DFT results

| crystal | space group | theory | remark | atomic volume [A^3/atom] | expt. |
|---|---|---|---|---|---|
| tetrahedrite Cu$_{12}$S$_{13}$Sb$_{4}$ | - | r2SCAN+D4 | - | 18.6 | volume = 19.00 Å³/atom (295 K, diffraction) |
| monoclinic CuP$_{2}$ | P2$_{1}$/c, #14 | HSE06+D3 | - | 15.4 | volume = 16.14 Å³/atom (diffraction) |
| MnP-type CoP | - | r2SCAN, at 300 K with vibrations | - | 11.4 | volume = 11.66 Å³/atom (diffraction) |
| orthorhombic AgIO$_{3}$ | Pca2$_{1}$, #29 | r2SCAN+D4 | - | 15.2 | volume = 15.94 Å³/atom (diffraction) |
| GdPt2 | Fd-3m | r2SCANh | - | 18.8 | volume = 18.54 Å³/atom (diffraction) |
| monoclinic Ga$_{2}$S$_{3}$ | Cc, #9 | PBE0 | - | 22.2 | volume = 21.34 Å³/atom (294 K, diffraction) |
| gray As | - | HSEsol | it relaxed far from the starting structure | 27.1 | volume = 21.33 Å³/atom (78 K, diffraction) |
| cubic B$_{12}$Zr | Fm$\bar{3}$m, #225 | optB86b-vdW | - | 7.8 | volume = 7.82 Å³/atom (293 K, diffraction) |